Simulation summary

Formula, Symmetry, System, experimental value, Method, Remark, Result
CuF (copper fluoride), F-43m, -, -, RPBE, -, heat of formation -0.75 eV per atom
zinc-blende CdS, F-43m, -, "CdS (P63mc): Young's modulus 45 GPa, Poisson's ratio 0.364 (isotropic average of measured elastic constants); CdS (hexagonal, P63mc): shear modulus 15 GPa (polycrystal, 293 K)", AM05, -, isotropic modulus of rigidity 18.9 GPa; E (polycrystalline average) 51.0 GPa; aggregate Poisson's ratio 0.354; elastic stiffness c11 72.4 GPa; elastic stiffness c12 51.2 GPa; elastic stiffness c13 51.2 GPa
baryte (BaSO4), -, -, formation enthalpy -1473.2 kJ/mol (298 K), vdW-DF-cx, -, heat of formation -2.36 eV per atom
LiAl(PO4)(OH), P-1, -, "refractive index 1.636 (montebrasite, at 589 nm, greatest principal value)", PBE+D3, "of the electrons alone, at long wavelengths", refractive index 1.67; birefringence Δn 0.0327
Pb7O4(BO3)Br3, C2/c, -, -, HSE06, -, lattice parameter a 16.397 Å; cell length b 8.897 Å; unit-cell parameter c 21.978 Å; crystallographic angle β 98.11 degrees
KOH, P21/c, -, "a = 5.947 Å (77 K, neutron powder diffraction, on the paper's own axes)", r2SCANh, -, lattice parameter a 5.607 Å; cell length b 3.958 Å; unit-cell parameter c 7.827 Å; crystallographic angle β 110.89 degrees
Rb3Ta2AsS11, Cc, -, -, revPBE, it relaxed far from the starting structure, lattice parameter a 14.866 Å; cell length b 14.706 Å; unit-cell parameter c 10.388 Å; crystallographic angle β 98.07 degrees
EuAuSb, P63/mmc, -, a = 4.671 Å (X-ray diffraction), PBE, -, lattice parameter a 4.741 Å; unit-cell parameter c 8.361 Å
FeBr2 (iron bromide), P-3m1, r2SCAN-D4 optimized structure, -, HSE06, on the structure from r²SCAN+D4, optical permittivity ε_opt 3.91
parawollastonite-type CdSiO3, -, -, "a = 6.946, b = 7.256, c = 15.07 Å (on the paper's own axes)", r2SCAN+rVV10, -, lattice parameter a 6.948 Å; cell length b 7.264 Å; unit-cell parameter c 15.008 Å; crystallographic angle β 94.63 degrees
CaB3O3(OH)5·4H2O, P21/c, -, -, r2SCAN, -, lattice parameter a 8.342 Å; cell length b 11.373 Å; unit-cell parameter c 10.936 Å; crystallographic angle β 112.77 degrees
PdCrO2, R-3m, -, "ordered moment 2.2 μB (delafossite, single crystal, for Cr, 2 K, single-crystal neutron diffraction)", r2SCAN, -, site-resolved spin magnetic moment of Cr 2.34 μB
HoVO4 (holmium vanadium oxide), I41/amd, -, "bulk modulus 143 GPa (powder, high-pressure X-ray diffraction in argon)", optB86b-vdW, -, bulk modulus B 142 GPa
In2BP3O12, P63/m, -, -, PBEsol, -, heat of formation -2.17 eV per atom
Ba2YCu3O7, Pmmm, -, "longitudinal speed of sound 4.2 km/s (ceramic, 300 K), transverse speed of sound 2.6 km/s (ceramic, 300 K), Debye temperature 430 K (calorimetric, low-temperature limit; optimal oxygen content, O7-δ)", LAK, -, longitudinal sound velocity 5.63 km/s; transverse acoustic velocity 3.12 km/s; θ_D 425 K
C14 ScFe2, P63/mmc, -, ScFe2 (Fd-3m): volume 14.53 Å³/atom (diffraction), LAK, -, volume 15.9 Å^3/atom